Relaxed structures from a DFT study of Ni on Ga's site in GaP (F-43m)

They can include metastable forms and reference structures, such as a clean host or a free molecule. Learned potentials proposed many of the starting structures, and made any amorphous part.

A periodic cell (Ga26NiP27, charge -3), relaxed in DD-RSH-CAM with forces of up to 0.11 eV/Å left:
54
Lattice="-8.178 0 8.178 0 8.178 8.178 -8.178 8.178 0" pbc="T T T"
Ni -8.166 8.169 0.012
Ga -5.456 2.751 2.723
P -4.074 4.111 4.1
P -6.815 6.828 4.066
P -9.541 9.556 4.074
Ga -8.171 8.191 5.438
Ga -5.458 5.484 5.465
Ga -10.884 10.917 5.473
P -6.803 4.074 6.817
P -9.535 6.815 6.818
P -4.05 6.82 6.82
P -12.281 9.553 6.817
P -6.798 9.558 6.818
P -9.533 12.317 6.822
Ga -8.17 5.433 8.188
Ga -10.914 8.19 8.185
Ga -5.417 8.186 8.182
Ga -8.175 10.939 8.181
Ga -13.682 10.854 8.26
Ga -10.842 13.698 8.269
P -15.111 9.432 9.42
P -12.29 6.83 9.54
P -12.263 12.267 9.532
P -6.814 12.31 9.542
P -9.438 15.12 9.453
P -9.54 4.072 9.555
P -6.803 6.822 9.553
P -9.536 9.558 9.559
P -4.067 9.558 9.559
Ga -13.692 8.27 10.843
Ga -10.89 5.486 10.896
Ga -8.174 8.184 10.94
Ga -16.273 10.851 10.851
Ga -10.921 10.924 10.944
Ga -13.614 13.609 10.922
Ga -8.255 13.698 10.853
Ga -10.857 16.296 10.868
P -9.536 6.82 12.308
P -12.257 9.506 12.277
P -6.798 9.557 12.289
P -15.005 12.266 12.27
P -9.505 12.264 12.282
P -12.257 14.994 12.275
Ga -13.592 10.923 13.611
Ga -10.906 13.6 13.628
Ga -10.824 8.273 13.71
Ga -8.243 10.845 13.7
Ga -16.263 13.7 13.693
Ga -13.666 16.296 13.676
P -12.252 12.263 15.027
P -9.397 9.424 15.137
P -15.079 15.121 15.097
Ga -10.835 10.845 16.29
Ga -13.68 13.697 16.28

A periodic cell (Ga26NiP27, charge -3), relaxed in DD-RSH-CAM:
54
Lattice="-8.178 0 8.178 0 8.178 8.178 -8.178 8.178 0" pbc="T T T"
Ni -0.047 0.067 0.064
P -4.083 4.097 4.088
P -6.801 6.82 4.072
P -9.53 9.55 4.076
Ga -8.163 8.174 5.438
Ga -10.9 5.448 5.457
Ga -5.444 5.463 5.46
Ga -10.883 10.907 5.458
P -6.796 4.084 6.816
P -9.53 6.832 6.824
P -4.063 6.825 6.823
P -12.268 9.559 6.817
P -6.806 9.554 6.816
P -9.529 12.292 6.821
Ga -8.167 5.437 8.181
Ga -10.912 8.18 8.191
Ga -5.431 8.177 8.18
Ga -13.646 10.881 8.235
Ga -8.167 10.916 8.187
Ga -10.875 13.653 8.231
P -9.53 4.086 9.55
P -6.807 6.826 9.548
P -15.009 9.512 9.51
P -4.057 9.548 9.543
P -9.535 9.559 9.548
P -12.264 12.275 9.539
P -6.803 12.301 9.547
P -9.5 15.014 9.51
P -12.277 6.824 9.553
Ga -10.886 5.464 10.904
Ga -13.647 8.232 10.885
Ga -8.172 8.184 10.922
Ga -16.29 10.881 10.879
Ga -10.907 10.908 10.925
Ga -5.45 10.901 10.892
Ga -13.617 13.623 10.919
Ga -8.223 13.657 10.888
Ga -10.864 16.309 10.879
P -9.528 6.828 12.287
P -12.257 9.54 12.279
P -6.801 9.556 12.29
P -15 12.282 12.28
P -9.522 12.273 12.284
P -12.262 15.014 12.281
Ga -13.609 10.911 13.625
Ga -10.866 8.226 13.664
Ga -8.219 10.88 13.669
Ga -16.298 13.675 13.677
Ga -13.659 16.32 13.678
P -9.49 9.504 15.029
P -12.26 12.281 15.015
P -15.051 15.073 15.063
Ga -10.859 10.882 16.304
Ga -13.661 13.678 16.307

A periodic cell (Ga26NiP27, charge -1), relaxed in DD-RSH-CAM:
54
Lattice="-8.178 0 8.178 0 8.178 8.178 -8.178 8.178 0" pbc="T T T"
P -4.083 4.088 4.088
P -6.807 6.807 4.099
P -9.534 9.542 4.092
Ga -5.45 5.444 5.468
Ga -8.173 8.175 5.454
Ga -10.9 10.902 5.459
P -6.812 4.072 6.827
P -9.543 6.809 6.818
P -4.072 6.807 6.818
P -12.272 9.539 6.821
P -6.813 9.546 6.82
P -9.535 12.278 6.811
Ni -8.19 0.05 8.176
Ga -8.179 5.44 8.181
Ga -10.912 8.173 8.183
Ga -5.439 8.178 8.172
Ga -13.645 10.878 8.219
Ga -8.178 10.916 8.18
Ga -10.86 13.66 8.209
P -9.544 4.066 9.532
P -12.282 6.811 9.541
P -6.806 6.811 9.535
P -9.542 9.543 9.54
P -4.082 9.542 9.541
P -12.256 12.276 9.53
P -6.815 12.277 9.545
P -9.474 15.029 9.527
P -14.996 9.501 9.554
Ga -10.901 5.448 10.887
Ga -13.635 8.197 10.911
Ga -8.18 8.171 10.901
Ga -16.329 10.884 10.888
Ga -10.905 10.914 10.908
Ga -5.454 10.903 10.901
Ga -13.62 13.626 10.906
Ga -8.195 13.644 10.903
Ga -10.874 16.341 10.883
P -9.549 6.811 12.264
P -12.266 9.543 12.264
P -6.82 9.538 12.265
P -14.998 12.267 12.262
P -9.535 12.271 12.275
P -12.267 15.009 12.267
Ga -10.903 8.199 13.625
Ga -13.627 10.911 13.625
Ga -8.2 10.892 13.64
Ga -10.915 13.626 13.63
Ga -16.333 13.651 13.635
Ga -13.658 16.34 13.654
P -9.543 9.519 14.967
P -12.281 12.275 15.004
P -15.056 15.034 15.019
Ga -10.894 10.881 16.312
Ga -13.67 13.663 16.325

A periodic cell (Ga26NiP27, charge -1, net moment 2 μB), relaxed in DD-RSH-CAM:
54
Lattice="-8.178 0 8.178 0 8.178 8.178 -8.178 8.178 0" pbc="T T T"
P -4.084 4.088 4.088
P -6.812 6.807 4.088
P -9.539 9.537 4.084
Ga -8.174 8.177 5.449
Ga -5.458 5.444 5.46
Ga -10.897 10.901 5.455
P -6.814 4.072 6.824
P -9.541 6.81 6.816
P -4.084 6.801 6.818
P -12.269 9.541 6.815
P -6.812 9.545 6.817
P -9.542 12.276 6.815
Ni -8.2 0.083 8.16
Ga -8.179 5.44 8.181
Ga -10.91 8.175 8.181
Ga -5.44 8.179 8.175
Ga -13.635 10.886 8.21
Ga -8.178 10.915 8.18
Ga -10.878 13.651 8.211
P -9.539 4.066 9.539
P -12.267 6.805 9.546
P -6.808 6.812 9.538
P -9.543 9.542 9.543
P -4.083 9.542 9.547
P -12.263 12.271 9.534
P -6.808 12.273 9.543
P -9.51 15.018 9.523
P -14.972 9.524 9.562
Ga -10.89 5.448 10.899
Ga -13.627 8.187 10.906
Ga -8.179 8.173 10.907
Ga -16.325 10.888 10.899
Ga -10.908 10.912 10.909
Ga -5.457 10.899 10.907
Ga -13.624 13.624 10.91
Ga -8.2 13.648 10.884
Ga -10.884 16.329 10.887
P -9.539 6.811 12.276
P -12.268 9.536 12.263
P -6.815 9.532 12.275
P -14.998 12.27 12.274
P -9.535 12.276 12.261
P -12.266 14.999 12.267
Ga -10.916 8.186 13.624
Ga -13.623 10.909 13.625
Ga -8.199 10.902 13.626
Ga -10.911 13.624 13.626
Ga -16.325 13.653 13.655
Ga -13.645 16.328 13.651
P -9.584 9.56 14.944
P -12.275 12.274 15.001
P -15.012 15.02 15.025
Ga -10.909 10.897 16.328
Ga -13.649 13.653 16.331
